Computed values

## Al2 In3 P2 Sb3 (R3m, #160)
MACE-MPA-0 (machine-learned potential) results
average volume per atom: 29.5 A^3/atom

## Hf4 Se8 Sn1 Te2 (P3m1, #156)
r²SCAN+rVV10 results
average volume per atom: 26.6 A^3/atom

## Po1 Sc1 (P63/mmc, #194)
PET-MAD-S 1.6 (machine-learned potential) results
average volume per atom: 27.9 A^3/atom
measured: volume = 26.50 Å³/atom (diffraction)

## Ag3 Cu3 Pt1 (Cmcm, #63), +0.5% biaxial strain in the (100) plane
r2SCAN results
average volume per atom: 14.6 A^3/atom

## In2 Mg3 Pt2 (R-3m, #166)
r²SCAN+rVV10 results
average volume per atom: 19.0 A^3/atom

## Au3 Si1 Y2 (Pmm2, #25), +1.5% biaxial strain in the (100) plane
MACE-MPA-0 (machine-learned potential) results
average volume per atom: 21.6 A^3/atom

## Ag1 Al3 Eu1 (I4mm, #107)
PBEsol+U results
average volume per atom: 20.8 A^3/atom

## B3 Ta1 (R-3m, #166)
PET-OMat-S (machine-learned potential) results
average volume per atom: 9.0 A^3/atom

## BaHfSb2O8 (P-3m1)
HSE06 results
average volume per atom: 17.9 A^3/atom

## Mn1 Pt1 (P4/mmm, #123)
r2SCAN results
average volume per atom: 14.8 A^3/atom
measured: volume = 14.66 Å³/atom (diffraction)

## SnGeSe2 (Fd-3m)
PBEsol results
average volume per atom: 23.7 A^3/atom

## BaSr5O6 (C2/m)
r2SCAN results
average volume per atom: 17.9 A^3/atom

## Fe5 Ni3 Pd1 Pt1 (Amm2, #38)
PBEsol results
average volume per atom: 11.8 A^3/atom

## Ge1 S1 Sn1 Te1 (P4/mmm, #123)
LDA results
average volume per atom: 25.0 A^3/atom

## Mg1 Sc3 Se1 (Cmmm, #65)
BEEF-vdW results
average volume per atom: 25.1 A^3/atom

## Au2CuSn (R3m)
HSE12+SOC results
average volume per atom: 18.9 A^3/atom

## AgIn3N2Se2 (P-4m2)
SG4 results
average volume per atom: 20.5 A^3/atom

## Mo1 Nb1 W1 (C2/m, #12), at 16 GPa
PBEsol results
average volume per atom: 15.2 A^3/atom

## Ba1 Bi4 Hg2 (Cmmm, #65)
rev-vdW-DF2 results
average volume per atom: 32.0 A^3/atom

## In2 Ti1 Zn1 (P4/mmm, #123)
HSE06 results
average volume per atom: 18.6 A^3/atom

## ordered Si0.5Ge0.5 (P-6m2, #187), -1.5% biaxial strain in the (10-10) plane
r2SCAN results
average volume per atom: 20.8 A^3/atom

## Co2 Cu3 Ni2 (Imm2, #44)
r2SCAN results
average volume per atom: 11.0 A^3/atom

## Ga1 H3 (R-3c, #167), at 10 GPa
PBEsol results
average volume per atom: 6.9 A^3/atom

## thortveitite-type Mn2As2O7, spins alternating (100) planes
PBEsol results
average volume per atom: 12.6 A^3/atom
measured: Mn2As2O7 (C2/m): volume = 12.57 Å³/atom (295 K, diffraction)